{"compound": "ferroelectric LiNbO3", "method": "PBE", "volume [Å³/atom]": 10.9, "lab value": "volume 10.62 Å³/atom (293 K, diffraction)"}
{"compound": "rock-salt TiN", "space_group": "Fm-3m", "system": "(001) surface, 10.6 Å film", "method": "PBE", "surface energy [J/m2]": 1.24}